| crystal | space group | case | theory | result | experiment |
|---|---|---|---|---|---|
| Au2InGaO4 | No. 12 | - | HSEsol | theoretical band gap 0.9 eV | - |
| BP (boron phosphide) | No. 166 | - | PBE0@PBE | theoretical band gap 2.1 eV | BP (F-43m): band gap 2.0 eV (298 K) |
| Hf2MnGa2Si | No. 57 | - | PBE | largest spin moment on one atom 3.160 μB | - |
| Ni2Ge (dinickel germanide) | No. 194 | at a pressure of 20 GPa | LDA | density of states within about 0.2 eV of the Fermi level 0.566 states/eV per atom | - |
| TiNb2TaC4 | P2/m | +3.6% uniaxial strain along [010] | r²SCAN+rVV10 | theoretical band gap 0.0 eV | - |
| ThIr2Si2 | P4/nmm | +3% biaxial strain in the (001) plane | LAK | density of states within about 0.2 eV of the Fermi level 0.423 states/eV per atom | - |
| NaHg2 | No. 191 | - | PBE | density of states within about 0.2 eV of the Fermi level 0.315 states/eV per atom; Drude plasma energy (mean over directions) 6.918 eV; Drude plasma energy (in the basal plane) 6.226 eV; Drude plasma energy (along c) 8.128 eV; resistivity times mean free path, ρλ (mean over directions) 12.57 10⁻¹⁶ Ω m²; resistivity times mean free path, ρλ (in the basal plane) 14.48 10⁻¹⁶ Ω m² | - |
| CaFeAlO4 | No. 37 | - | PBE+U | net magnetic moment 0.0 μB per atom | - |
| Na2TiWO6 | No. 146 | -1.5% strain along the [11-20] axis, no transverse cell relaxation | SevenNet-l3i5 (machine-learned potential) | energy relative to the unstrained cell 1.814 meV/atom; uniaxial stress, positive in tension -3.402 GPa | - |
| WMo3Te8 | Pmm2 | - | HSE06@PBE | theoretical smallest direct gap 1.209 eV | - |
| SnO2 (tin dioxide) | No. 154 | - | r2SCAN | theoretical smallest direct gap 2.431 eV | SnO2 (rutile, P42/mnm): band gap 3.7 eV (0 K) |
| AuBr | I41/amd | at 4 GPa | PBE | volume 26 Å³ per atom | AuBr (I41/amd) at ambient pressure: volume 27.85 Å³/atom (diffraction) |